Simulation summary

formula  space group  method  remark  volume [Å³/atom]  experimental value
PbTiO3  I4/mcm  GGA-PBEsol  -  12.1  PbTiO3 (P4mm): volume = 12.67 Å³/atom (158 K, diffraction)
CoCu3 intermetallic  Pm-3m, cubic  MEAM (force field)  -  11.8  -
B1 lead(II) telluride  -  GGA-PBEsol  -  33.2  volume = 29.18 Å³/atom (diffraction)
CuPt-ordered AlGaAs2  R3m, rhombohedral  PET-OMat-S (machine-learned potential)  -  23.7  -
In2Al2S5O  C2, monoclinic  MACE-MPA-0 (machine-learned potential)  -  18.5  -
Ta2NbN3 (tantalum niobium nitride)  P-62m, hexagonal  PET-OMat-S (machine-learned potential)  -  11.6  -
ThRh2 intermetallic  P63/mmc, hexagonal  MACE-MPA-0 (machine-learned potential)  -  19.3  volume = 18.09 Å³/atom (diffraction)
Cu2MnSn intermetallic  Ama2, orthorhombic  MACE-MPA-0 (machine-learned potential)  not the ground state  14.9  Cu2MnSn (Fm-3m): volume = 14.72 Å³/atom (diffraction)
BaSrTi2O6  R3m  PET-MAD-S 1.6 (machine-learned potential)  -  12.5  -
Pd2Au3Ag  C2/m  r²SCAN  -  16.6  -
Cd3WN4 (cadmium tungsten nitride)  Pmn21, orthorhombic  GGA-PBEsol  -  15.2  -
CaZrO3  P3m1  LDA  -  12.1  CaZrO3 (Pm-3m): volume = 12.99 Å³/atom (diffraction)
FeAl2F9  P-3m1  PET-OMat-S (machine-learned potential)  -  13.0  -
Si7C  P-43m, cubic  Tersoff (force field)  -  16.9  -
CdZnS2 (cadmium zinc sulfide)  R3m, rhombohedral  Stillinger-Weber (force field)  -  22.2  -
CdHg3Se4 (cadmium mercury selenide)  P-43m, cubic  Stillinger-Weber (force field)  -  28.0  -
manganese copper nitride  R-3m, rhombohedral  PET-OMat-S (machine-learned potential)  not the ground state  10.9  -
half-Heusler ScPdSb  -  SevenNet-0 (machine-learned potential)  -  21.5  -
KLaZr2O6 (potassium lanthanum zirconium oxide)  I-42m, tetragonal  MACE-MPA-0 (machine-learned potential)  -  14.3  -
PdAu2 intermetallic  I4/mmm, tetragonal  GGA-PBEsol  -  16.1  -
Ba2Ca5  C2/m  PET-OMat-S (machine-learned potential)  -  47.7  -
Zr4AlPb intermetallic  P-6m2, hexagonal  GGA-PBEsol  -  21.1  -
Al4Sb3N  P-43m, cubic  rev-vdW-DF2  -  23.7  -
Ge3Si7C2  Cm, monoclinic  GFN1-xTB (tight binding)  -  18.3  -